orthorhombic Sn$_{3}$SiO$_{8}$ [Cmmm], +2% uniaxial strain along [001]
functional: PW91
remark: doubtful: the gap is so narrow that the bands may be inverted
hole eff. mass (directional harmonic avg.): 1.677 m0

tetragonal Ge$_{3}$Sn [P$\bar{4}$m2]
functional: GFN1-xTB (tight binding)
atomic volume: 26 Å3/atom

Ti2NbMoAl12 [Pmmm], -1.5% biaxial strain in the (100) plane, other dimensions held
functional: PW91
DOS near E$_{F}$ (about ±0.4 eV): 0.293 states/eV per atom

monoclinic Sn$_{2}$NiCu$_{2}$Ag$_{3}$ [Pm], -1.5% biaxial strain in the (001) plane
functional: GGA-PBE
atomic volume: 17 Å3/atom

CdGe3Cu2O6 [P4mm]
functional: r2SCAN meta-GGA
DOS near E$_{F}$ (about ±0.4 eV): 0.185 states/eV per atom

MgZnO2 [P4/mmm], +1.5% biaxial strain in the (001) plane
functional: PET-OMat-S+D3(BJ) (machine-learned potential)
strain energy: 3.606 meV atom⁻¹
average in-plane stress (σ$_{xx}$ + σ$_{yy}$)/2 (tensile > 0): 3.813 GPa

TlTe [I4/mcm]
functional: r2SCAN meta-GGA
E$_{f}$: -0.3 eV per atom
lab value: formation enthalpy -45 kJ/mol (at 298 K, by electromotive force measurements)

LiMgAlF6 [P312]
functional: GGA-PBE
remark: doubtful
hole eff. mass (directional harmonic avg.): 2.485 m0

cubic AlPtMo$_{6}$ [Pm$\bar{3}$]
functional: RPBE
computed energy gap: 0.0 eV

orthorhombic AuPdSb$_{8}$ [C222]
functional: GGA-PBE
atomic volume: 27 Å3/atom

trigonal SiGe [P3m1], +0.75% biaxial strain in the (0001) plane
functional: GFN1-xTB (tight binding)
lowest ω$_{opt}$(Γ) (< 0 if imaginary): 58.01 cm^-1

monoclinic HZO [P2$_{1}$/m]
functional: GGA-PBE
a-axis lattice constant: 5.247 Å
b lattice parameter: 3.609 Å
lattice parameter c: 7.216 Å
theoretical density: 8.111 g/cm³
nearest-neighbor distance averaged over all atoms: 2.074 Å
angle β between the conventional lattice vectors a and c: 90.04 degrees

CeOTe, sheet
functional: GGA-PBEsol
nearest-neighbor distance averaged over all atoms: 2.581 Å
thickness between the outermost atoms: 12.81 Å
a-axis lattice constant: 3.884 Å
mean distance d$_{avg}$ of the 3 nearest atoms from the Te site: 3.107 Å

CoCrS2Br2, sheet, +1.6% biaxial strain in its plane
functional: GGA-PBEsol
net spin moment: 0.5 μB per atom

Cu3Au-type PtNi$_{3}$
functional: GGA-PBEsol
DOS near E$_{F}$ (about ±0.2 eV): 1.627 states/eV per atom
spin polarization around the Fermi energy: -64.31 %
Hill shear modulus: 102.5 GPa
VRH-averaged elastic modulus E: 268.6 GPa
stiffness matrix element C11: 320.2 GPa
stiffness matrix element C12: 194.7 GPa

rhombohedral SnCdFe$_{4}$Mn$_{2}$ [R$\bar{3}$m]
functional: GGA-PBEsol
computed energy gap: 0.0 eV